Task: estimate the r²SCAN result for OsS₃Zn in Pmc2₁.
Answer: theoretical least direct gap 0.83 eV

Task: estimate the HSE06 result for HfSeS in R-3m.
Answer: theoretical least direct gap 2.41 eV

Task: estimate the r²SCAN result for HgLi₄S₃ in P4/mmm.
Answer: theoretical least direct gap 2.92 eV

Task: estimate the HSE06 result for F₃O₃PPb₂ in Cc.
Answer: theoretical least direct gap 5.24 eV

Q: What does r2SCAN+U give for Sr4MnO5 in P-1?
A: The theoretical least direct gap is 3.01 eV.

Q: What does r²SCAN give for CsO₆Te₂ in R3̄m?
A: The theoretical least direct gap is 0.95 eV.
Measurements on CsO6Te2 (R-3m) find a band gap of 1.36 eV (powder, diffuse reflectance).

Q: What does HSEsol give for vacancy-ordered double perovskite cesium hafnium chloride?
A: The theoretical least direct gap is 5.55 eV, the density is 3.88 g/cm³ and the energy above competing phases is -68 meV/atom.
In experiments on it, the optical gap is 5.6 eV (powder, photoluminescence excitation maximum of the intrinsic 375 nm emission) and the density is 3.9 g/cm³ (single crystal).

Q: What does r2SCAN+U give for FeRuO4 in I41md?
A: The theoretical least direct gap is 0.33 eV.